{"formula": "ZnVO3", "sg": "Cmcm", "case": "(010) surface, 5.1 Å film", "xc": "r2SCAN+rVV10", "E_vac − E_VBM [eV]": 5.5}
{"formula": "Ca2MoO5", "sg": "C2, monoclinic", "case": "(100) facet, 8.6 Å slab", "xc": "LAK", "E_vac − E_VBM [eV]": 5.5}
{"formula": "RbKAg2Te2", "sg": "P-3m1", "case": "(11-20) surface, 11.8 Å film", "xc": "HSE12s", "E_vac − E_VBM [eV]": 4.8}
{"formula": "Ba2PbF6", "sg": "Immm", "case": "(001) surface, 6.4 Å film", "xc": "HISS", "E_vac − E_VBM [eV]": 6.7}
{"formula": "Ag2SnS2Te", "sg": "Cmc21, orthorhombic", "case": "(100) facet, 18.4 Å slab", "xc": "PBEsol", "E_vac − E_VBM [eV]": 5.1}
{"formula": "LaCuS2", "sg": "Pnma, orthorhombic", "case": "(100) facet, 14.3 Å slab", "xc": "vdW-DF-C09", "E_vac − E_VBM [eV]": 5.1}
{"formula": "Hf2TiS4Se2", "sg": "C2/m, monoclinic", "case": "sheet, number of layers: 2", "xc": "rev-vdW-DF2", "E_vac − E_VBM [eV]": 5.9}
{"formula": "Lu2ZrO5", "sg": "Cmcm, orthorhombic", "case": "(110) facet, 7.6 Å slab", "xc": "TASK", "E_vac − E_VBM [eV]": 5.5}
{"formula": "YSeF", "sg": "P4/nmm, tetragonal", "case": "(100) facet, 11.5 Å slab", "xc": "r2SCAN+D3(BJ)-ATM", "E_vac − E_VBM [eV]": 5.5}
{"formula": "SrCa2Te3", "sg": "P-3m1", "case": "(10-10) surface, 11.8 Å film", "xc": "r²SCAN", "E_vac − E_VBM [eV]": 3.8}
{"formula": "ScPb2BiO6", "sg": "P21/c, monoclinic", "case": "(010) facet, 8.8 Å slab", "xc": "r2SCAN+rVV10", "E_vac − E_VBM [eV]": 5.9}
{"formula": "Pb2SnS2Te", "sg": "P-3m1", "case": "(11-20) surface, 8.5 Å film", "xc": "HSE06", "E_vac − E_VBM [eV]": 4.8}
{"formula": "Al2B2N3As", "sg": "Cm, monoclinic", "case": "(010) facet, 5.3 Å slab", "xc": "HSE12s+SOC", "remark": "doubtful: this k-mesh is coarse for a metal", "E_vac − E_VBM [eV]": 5.7}
{"formula": "CdZn3S2Se2", "sg": "Cm, monoclinic", "case": "(010) facet, 9.9 Å slab", "xc": "HSE06", "E_vac − E_VBM [eV]": 6.5}
{"formula": "NaRuBi2O6", "sg": "P21/c, monoclinic", "case": "(001) facet, 12.0 Å slab", "xc": "HISS", "remark": "not the ground state; doubtful: this k-mesh is coarse for a metal", "E_vac − E_VBM [eV]": 5.7}
{"formula": "K2AuAgO4", "sg": "Amm2, orthorhombic", "case": "(010) facet, 8.6 Å slab", "xc": "PBEsol", "E_vac − E_VBM [eV]": 3.9}
{"formula": "CsIF", "sg": "I4/mmm", "case": "(101) surface, 8.5 Å film", "xc": "PBEsol", "E_vac − E_VBM [eV]": 4.4}
{"formula": "SrSn2Se3", "sg": "Pmc21", "case": "(110) surface, 11.3 Å film", "xc": "MS1", "E_vac − E_VBM [eV]": 4.1}
{"formula": "AsP", "sg": "P2/m, monoclinic", "case": "sheet, number of layers: 2", "xc": "rMGGAC", "E_vac − E_VBM [eV]": 5.5}
{"formula": "Ca2MnO4", "case": "(010) film, about 14 Å thick (on the ordered crystal's own axes), with Pb for the outermost Ca", "xc": "HSEsol", "E_vac − E_VBM [eV]": 5.8}
{"formula": "MgSnZn2O4", "sg": "Cm, monoclinic", "case": "(010) facet, 8.4 Å slab", "xc": "LDA", "remark": "doubtful: the cells may differ in a second way, such as a distortion that only some of them made, so their differences needn't come from the stated change", "E_vac − E_VBM [eV]": 4.5}
{"formula": "half-Heusler ThRhSb", "case": "(110) facet, 11.7 Å slab", "xc": "TASK", "E_vac − E_VBM [eV]": 3.1}
{"formula": "Hf2SnS5Se", "case": "Se_S[0] defect (site 2 of 5) in a sheet, 27-site supercell", "xc": "r²SCAN", "remark": "doubtful", "E_vac − E_VBM [eV]": 6.6}
{"formula": "Li2ThBr6", "sg": "P-31m, trigonal", "case": "sheet, number of layers: 2", "xc": "r2SCAN+rVV10+SOC", "E_vac − E_VBM [eV]": 7.7}
{"formula": "WTe2", "case": "Se_Te defect in a sheet, x_Se = 4.17%", "xc": "PBEsol", "E_vac − E_VBM [eV]": 4.8}
{"formula": "MgZn4Se4Te", "sg": "Imm2", "case": "(010) surface, 8.2 Å film", "xc": "HSE06", "E_vac − E_VBM [eV]": 6.0}
{"formula": "HfGeO4", "sg": "Cmmm, orthorhombic", "case": "(010) facet, 13.3 Å slab", "xc": "PBEsol", "E_vac − E_VBM [eV]": 7.4}
{"formula": "ordered MoSe0.5Te1.5", "sg": "C2/m, monoclinic", "case": "sheet, number of layers: 2", "xc": "LDA", "E_vac − E_VBM [eV]": 5.3}
{"formula": "Pb4SnS3Se2", "sg": "Cm, monoclinic", "case": "(010) facet, 4.2 Å slab", "xc": "vdW-DF-cx", "E_vac − E_VBM [eV]": 4.7}
{"formula": "Mg3MoN4", "sg": "C2/m, monoclinic", "case": "(001) facet, 12.1 Å slab", "xc": "r²SCAN", "E_vac − E_VBM [eV]": 4.3}
{"formula": "GaS", "sg": "Pnnm, orthorhombic", "case": "(001) facet, 10.9 Å slab", "xc": "HSE06", "E_vac − E_VBM [eV]": 5.8, "experiment": "GaS (P63/mmc): ionisation energy = 6.5 eV (ultraviolet photoemission in ultrahigh vacuum)"}
{"formula": "SrIn2P2", "sg": "R-3m, rhombohedral", "case": "(11-20) facet, 4.1 Å slab", "xc": "r²SCAN", "E_vac − E_VBM [eV]": 3.9}